DFT results

PW91 gives 2H-copper(I) aluminate (remark: doubtful) a harmonic mean of the directional hole effective masses of 4.792 mₑ. When CuAlO2 (delafossite 3R, R-3m) is measured, the hole mass is 0.6 m_e (single crystal, in the basal plane, 300 K, ARPES). LDA gives B4N2AsP (space group R3m, rhombohedral) (superlattice with a 1 + 1 repeat) a near-Fermi-level density of states (DOS, window half-width ≈ 0.4 eV) of 0.052 states/eV per atom. MACE-MPA-0 (machine-learned potential) gives Ga2AgCuO4 (space group P3m1, trigonal) (superlattice with a 1 + 1 repeat) an E_f of -1.1 eV atom⁻¹. MACE-MPA-0 (machine-learned potential) predicts that In2NAs (space group P-4m2) has an E_f of 0.1 eV atom⁻¹.